Calculated properties

compound, space group, case, measured, theory, V/N [Å³ per atom]
ZrPdAuAl, Imm2, -, -, DFT-HSE06, 17.3
tetragonal ordered AlP0.75As0.25, "I-42m, tetragonal", -, -, DFT-PBEsol, 21.0
rhombohedral CdScS2, "R-3m, rhombohedral", -, -, SCAN, 20.2
triclinic ordered Hf0.5Zr0.5S0.5SeTe0.5, "P1, triclinic", -, -, rVV10, 27.0
orthorhombic ZrPd3Au2, "Cmmm, orthorhombic", biaxially strained by -1% in the (001) plane, -, EAM (force field), 17.1
tetragonal PtPd3Mn4, "I4/mmm, tetragonal", -, -, DFT-HSE06, 15.4
cubic SrLaAgCu, "F-43m, cubic", -, -, r2SCAN+SOC, 26.7
rhombohedral CdInPS, "R3m, rhombohedral", uniaxial [0001] strain of -1.2%, -, DFT-PBEsol, 24.9
monoclinic ordered BiSbSTe1.5Se0.5, "Cm, monoclinic", -, -, DFT (LDA), 28.4
PdGe, P213, -, PdGe (Pnma): volume 15.75 Å³/atom (diffraction), DFT (LDA), 15.0
cubic Ti3AlC, "Pm-3m, cubic", uniaxial [110] strain of +1.5%, -, HSEsol, 14.1
rhombohedral CdSiCl6, "R-3, rhombohedral", -, -, PET-MAD-S 1.6+D3(BJ) (machine-learned potential), 21.6
orthorhombic ordered In0.5Al0.5P0.5Sb0.5, "Pmm2, orthorhombic", at a pressure of 3 GPa, -, PBEsol+D3, 25.3
orthorhombic CaLa7Zn2, "Amm2, orthorhombic", -, -, DFT-PBEsol, 31.1
Hf3TaC4, Cmmm, -, -, r2SCAN+rVV10, 12.0
tetragonal BaMg2Sb2, "I4/mmm, tetragonal", -, BaMg2Sb2 (P-3m1): volume 31.92 Å³/atom (diffraction), MS2, 30.4